First-principles data

Compound & Symmetry & System & expt. & Functional & Remark & Result \\
\hline
amorphous SiO$_2$ surface with an OH density of 4.1 nm⁻² & - & reaction Al(iBu)3 → AlC8H18* + C4H9* (Al(iBu)3 = triisobutylaluminium), 1.45 nm² of surface per supercell & - & HSE06-D3(BJ)//r2SCAN+rVV10 & not checked against measurements; one patch of a glass that a learned potential made; the slab has a lower form & reaction energy with the products still adsorbed and the surface annealed, referenced to the separated reactants -2.05 eV \\
gaseous ReH3⁻ & - & quartet, anion of: rhenium trihydride & - & PBE0-D3(BJ)//ωB97X-D3(BJ) & the ion may have a lower form & sextet–quartet electronic energy gap, E(sextet) − E(quartet) 0.08 eV \\
gaseous [Zn(OEt)2]2 & - & - & - & PBE0-D3(BJ) & - & μ 1.58 D; HOMO level -6.95 eV; calculated HOMO-LUMO separation 6.20 eV; zero-point correction 738.0 kJ mol⁻¹; S°(298 K) 645 J/(mol K); harmonic vibrational frequency of the most intense IR band 1157 cm-1 \\
reaction Ru(acac)3* → Ru(CH3C(O)CC(CH3)O)(acac)2* + H* on Ru/Si-terminated CsCl-type RuSi(110) & - & acac: acetylacetonate & - & harmonic transition-state theory on r2SCAN+rVV10//rev-vdW-DF2 & the same calculation in rev-vdW-DF2 missed its lab check on barriers; the barrier may be too low, as DFT didn't follow the whole path & lg(k$_{fwd}$/s⁻¹) at 200 °C 5.4; lg(k$_{fwd}$/s⁻¹) at 300 °C 6.9; lg(k$_{fwd}$/s⁻¹) at 400 °C 8.0; log10(k$_{rev}$/s⁻¹) at 300 °C, per site at unit coverages -6.6; log10 of the reactive uptake coefficient per gas-surface collision at T = 300 °C -4.1 \\
gas-phase reaction Al(CH3CH(CH2)CH3)2I → Al(CH3CH(CH2)CH3)(CH3)I + CH3CHCH2 & - & - & - & RPBE//PBE0-D3(BJ) & not checked against measurements & 298 K enthalpy of reaction 38.2 kJ mol⁻¹ \\
elementary step CH$_3$N(CH$_3$)CH$_2$C(CH$_3$)O* + O* → CH$_3$N(CH$_3$)CH$_2$C(CH$_2$)O* + OH* on Cu(111) & - & - & - & r2SCAN+rVV10//rev-vdW-DF2 & not checked against measurements & surface reaction energy ΔE, each adsorbate in its own cell -0.63 eV \\
CH$_3$CC(O)CHC on Ru(0001) & - & - & - & RPBE//rev-vdW-DF2 & the same calculation in rev-vdW-DF2 missed its lab check & reaction energy to form it from the gases CH$_4$, H$_2$O and H$_2$ 6.66 eV \\
the reactant complex of the gas-phase silylation AlCl3 + SiHCl3 → Al(SiCl3)Cl2 + HCl & - & singlet & - & r2SCAN-D4//ωB97X-D3(BJ) & not checked against measurements & relative enthalpy at 298 K (vs. separated reactants) -34.8 kJ mol⁻¹ \\
gas-phase dissociative ionization e⁻ + S(OH)(OiPr) → S(OiPr)⁺ + OH + 2 e⁻ & - & - & - & ωB97M-V//ωB97X-D3(BJ) & not checked against measurements & reaction threshold energy from thermochemistry at 0 K 11.55 eV \\
AlH$_2$(N(CH$_3$)$_2$)* → AlH(N(CH$_3$)$_2$)* + H* on Al-terminated RuAl(100) & - & - & - & RPBE//rev-vdW-DF2 & - & forward barrier E$_a$,fwd, referenced to the adsorbed reactant 0.84 eV; transition-state energy relative to the gas-phase reactant -0.97 eV \\
a-InGaO (In:Ga = 3:1) & - & O atom (bonded to 4 In; 3.52 Å from the defect) at an O vacancy (charge +2; the missing O was bonded to 1 In and 2 Ga; nearest metals Ga at 2.1 Å, In at 2.3 Å, Ga at 2.8 Å, In at 3.4 Å and Ga at 3.4 Å) & - & LAK on r2SCAN geometries & such values missed their lab check; a learned potential made the glass; includes a lasting rearrangement of the glass & oxygen-17 quadrupolar coupling C_Q 3.58 MHz \\
O vacancy near the interface of SiO$_2$ on Si$_{0.75}$Ge$_{0.25}$(001) at the in-plane lattice constant of Si & - & 0.9 Å into the Si0.75Ge0.25 from interface 1, total charge 0, reaction: Si-Si + HF → Si-F + H-Si & - & RPBE & one path at one site in one model; the reactants have a lower arrangement; not checked against measurements & E$_{TS}$ − E$_{IS}$ 0.81 eV; ΔE = E$_{final}$ − E$_{initial}$ -1.21 eV \\
gaseous InCp & - & name: (cyclopentadienyl)indium & - & B2GP-PLYP-D3(BJ)//ωB97X-D3(BJ) & not checked against measurements; more diffuse functions might bind the anion more; the ion is at best metastable & adiabatic electron affinity EA_ad (anion undergoes rearrangement) -0.20 eV; vertical detachment energy (VDE) of the structurally rearranged anion 0.09 eV \\
isolated system of one neutral phosphorus atom and one neutral cobalt atom & - & spin-polarized (unrestricted), lowest state found & - & scalar-relativistic Hartree-Fock & unlike r2SCAN's & net number of unpaired spins at a separation of 1.1 Å 4; net number of unpaired spins at a separation of 1.2 Å 4; net number of unpaired spins at a separation of 1.3 Å 4; net number of unpaired spins at a separation of 1.4 Å 4; net number of unpaired spins at a separation of 1.5 Å 4; net number of unpaired spins at a separation of 1.8 Å 2 \\
gaseous WF3Cl3 & - & name: trichlorotrifluorotungsten & - & ωB97M-V//ωB97X-D3(BJ) & - & energy change on structural relaxation of the cation after vertical ionization -1.03 eV; ΔE$_{relax}$ (anion, neutral geometry → anion geometry) -0.28 eV \\
Si-I & - & Rh interstitial, charge 0, spin 1/2, about C2v symmetry, nucleus: Si with 4 Si at 2.34 to 2.36 Å, 4.84 Å from the atom with the most spin, mean of 2 alike & - & DD-PBE0 on HSE06 geometries & sensitive to the k-mesh; the isotropic part lacks core polarization & Fermi-contact hyperfine coupling a for silicon-29 3.71 MHz; axial spin-dipolar term b of the ²⁹Si A-tensor (A∥ = a$_{iso}$ + 2b) 0.20 MHz \\
interstitial H in amorphous In-Ga-Zn oxide (In:Ga:Zn = 3:1:1) & - & 168-atom sample no. 6 & - & HSE06 + transition-state theory with r2SCAN prefactors & a learned potential made the glass; the activation energy is too high, to judge by measurements & common logarithm of the defect's diffusion coefficient in cm² s⁻¹, charge state +1, 100 °C -21.0; common logarithm of the defect's diffusion coefficient in cm² s⁻¹, charge state +1, 200 °C -16.9; common logarithm of the defect's diffusion coefficient in cm² s⁻¹, charge state +1, 300 °C -14.3; common logarithm of the defect's diffusion coefficient in cm² s⁻¹, charge state +1, 400 °C -12.5 \\
reduced-density amorphous InGaZnO$_4$ (ρ = 4.75 g cm⁻³) & - & Zn atom (neighbours O at 1.89, 1.93 and 2.01 Å; H at 1.72 Å; nearest metal Ga at 2.90 Å; 1.72 Å from the defect) at interstitial H (charge -1; as H on metal; nearest metals Zn at 1.7 Å, In at 2.2 Å, In at 2.2 Å, Ga at 2.9 Å and In at 3.3 Å) & - & LAK ΔSCF on r2SCAN geometries & not checked against measurements; a learned potential made the glass; usually not the lowest form at this charge; includes a lasting rearrangement of the glass; without the cell's charged background, about 0.2 eV higher per unit of positive charge & Zn 2p binding energy relative to the average for zinc in the defect-free film -0.62 eV \\
In-Ga-Zn oxide (amorphous, 4:2:3 metal atomic ratio) & - & O atom (neighbours In at 2.19 Å (which has 5 O), In at 2.20 Å (5 O), In at 2.27 Å (5 O), In at 2.35 Å (5 O); 2.73 Å from the defect) at an O vacancy holding one H (charge +1; as H on metal; the missing O was bonded to 1 In, 1 Ga and 1 Zn; nearest metals Ga at 2.0 Å, Zn at 2.0 Å, In at 2.2 Å, In at 3.2 Å and In at 3.3 Å) & - & LAK on r2SCAN geometries & such values missed their lab check; a learned potential made the glass; includes a lasting rearrangement of the glass & oxygen-17 quadrupolar coupling C_Q 2.40 MHz; quadrupole asymmetry parameter η 0.64 \\
slab model of the tetragonal ZrO$_2$ (112) surface (P42/nmc, free-standing, 8 cation layers) & - & +3% biaxially strained bare slab, indexed to a 3.6 × 3.6 × 5.2 Å cell & - & r2SCAN+rVV10 & not checked against measurements & energy of the bulk counterpart under the same strain above the strain-free bulk P21/c phase 108.7 meV per cation \\
h-BN & P63/mmc & Bi on B's site & - & r2SCAN+rVV10 with HSE06 band edges & a further charge may be stable & upper limit of the stable charge-state range 1 e; lowest stable defect charge state -2 e \\
polar orthorhombic (Pca21) Hf0.5Zr0.5O2 with La on 6.25% of the cation sites and compensating vacancies on 1.56% of the O sites & - & (111) film at -1% biaxial strain, one quasi-random Hf15Zr15La2O63 cell, uniform polarization reversal with oxygen crossing the cation planes, through Pbcm & - & PBEsol & the same calculation in r2SCAN+rVV10 missed its lab check; real films switch at far lower fields & theoretical intrinsic coercivity from the steepest slope of the polarization-reversal path, forward 16.3 MV/cm; ideal coercive field from the steepest point of the switching energy profile, backward 15.7 MV/cm \\
IrSi & Pnma & (110) facet, outer planes as cut: Si/Si/Ir2/Si at depths of 0.0/0.4/0.9/1.4 Å, axes: 5.6 × 3.3 × 6.3 Å & IrSi (Pnma): work function = 5.08 eV (photoemission in UHV) & optB88-vdW//rev-vdW-DF2 & not checked against measurements & workfunction 4.8 eV \\
reaction Ti(CH3CH(CH3)O)2* → Ti(CH3CH(CH3)O)* + CH3CH(CH3)O* on Si-terminated C54-TiSi2(111) & - & - & - & harmonic transition-state theory on rev-vdW-DF2 & this method missed its lab check on barriers & lg(k$_{fwd}$/s⁻¹) at 200 °C 9.4; lg(k$_{fwd}$/s⁻¹) at 300 °C 10.0; lg(k$_{fwd}$/s⁻¹) at 400 °C 10.4; log10(k$_{rev}$/s⁻¹) at 300 °C, per site at unit coverages 10.2 \\